DFT results

Calculations on GaAlAsSb (Pmm2, #25) with HSE06@PBE (remark: doubtful: the step to a band edge, which was taken from another method's bands, may not hold here) yield a computed smallest direct gap of 0.768 eV.

With GW (G₀W₀@PBE), we obtain for marcasite-type RuP₂ a computed band gap of 0.90 eV. In experiments on RuP2 (Pnnm), the optical gap is 0.8 eV (300 K, direct).

With GGA-PBE, we obtain for Pb₂ZrSnO₆ (P4/mmm, #123) a computed band gap of 2.36 eV.

Calculations on Hf₂TiN₃ (P3̄m1, #164) (ε_biax = -4.5% in the (0001) plane) with GGA-PBEsol yield a density of states within about 0.2 eV of the Fermi level of 0.317 states/eV per atom, an energy relative to the unstrained cell of 71.13 meV/atom and a mean in-plane stress, positive in tension of -24.79 GPa.

With SevenNet-0 (machine-learned potential), we obtain for SrZrO₃ (P4mm, #99) a volume of 14.9 Å³/atom. When SrZrO3 (Pnma) is measured, the volume is 13.79 Å³/atom (diffraction).

With GGA-PBEsol, we obtain for ScCu₂InO₄ (C2/m, #12) (under biaxial strain of +3.6% in the (100) plane, other dimensions fixed) (remark: doubtful) an energy relative to the unstrained cell of 25.01 meV/atom.

With GGA-PBE, we obtain for ordered Ge₀.₅Si₀.₅O₂ (Cmmm, #65) a computed smallest direct gap of 2.696 eV.

Calculations on Fe3Co2Ni2 (Cm) (+4.5% biaxial strain in the (010) plane) with GGA-PBE (remark: doubtful: it includes the strain energy of another functional's geometry) yield an energy relative to the unstrained cell of 12.29 meV/atom.

With LDA, we obtain for MnZnO₃ (R32, #155) (ε_biax = +3% in the (0001) plane) a largest spin moment on one atom of 2.511 μB.

With GGA-PBE, we obtain for Nb₄ZrN₅ (R3̄m, #166) (under 6 GPa) a density of states within about 0.2 eV of the Fermi level of 0.420 states/eV per atom.

Calculations on a free-standing 2D crystal of CdI₂ with GGA-PBE yield an ionization energy of 6.26 eV.

With MACE-MPA-0 (machine-learned potential), we obtain for AlN (P63/mmc) an energy of formation of -1.19 eV/atom. Experiment gives AlN (P63mc) a formation enthalpy of -76.1 kcal/mol (298 K, dissociation pressure).

Calculations on Ga3AlP4 (R3m) with GFN1-xTB (tight binding) yield a volume of 22.2 Å³/atom.

With GGA-PBE, we obtain for Hf₃NbC₄ (R3̄m, #166) a density of 11.52 g/cm³, a mean distance to the nearest neighbour of 2.292 Å, a lattice constant a of 3.254 Å, a lattice constant c of 31.90 Å and a mean distance from the Hf site to its 6 nearest neighbours of 2.313 Å.

With GGA-PBE, we obtain for a free-standing 2D crystal of CrI₃ a mean distance to the nearest neighbour of 2.738 Å, a height between the outermost atoms of 3.127 Å, a lattice constant a of 7.006 Å and a mean distance from the I site to its 2 nearest neighbours of 2.738 Å.

With r²SCAN, we obtain for a free-standing 2D crystal of H₂CdO₂ (+1% equibiaxial in-plane strain) a lowest optical phonon at the zone centre (negative if imaginary) of 223.7 cm⁻¹.

Calculations on cubic perovskite SrHfO₃ with PET-OMat-S (machine-learned potential) yield a volume of 14.2 Å³/atom.

With PET-OMAD-S (machine-learned potential), we obtain for a free-standing 2D crystal of GeBi₂S₄ a mean in-plane Young's modulus of the sheet of 64.28 N/m.

With PW91, we obtain for a free-standing 2D crystal of SnBiSbTe₄ (-1.5% equibiaxial in-plane strain) a hole mass (harmonic mean over directions) of 0.173 m_e.

Calculations on InGaSbAs (P3m1) with PBEsol+D3(BJ) yield a density of states within about 0.2 eV of the Fermi level of 0.124 states/eV per atom.

With LDA, we obtain for Mg3H4Se5 (P-3m1) (at 2 GPa) a volume of 16.5 Å³/atom.

Calculations on AuPd₄ (R3̄m, #166) (lattice parameters set to AuAg₄ values) with GGA-PBE yield a density of states within about 0.2 eV of the Fermi level of 1.949 states/eV per atom.

Calculations on K₂HgO₂ (I4/mmm, #139) (ε_biax = -1% in the (110) plane) with GGA-PBEsol yield a strain normal to the (110) plane of 0.618 %.

With HSE, we obtain for Zn₂NbAsO₇ (C2/m, #12) a computed band gap of 4.83 eV.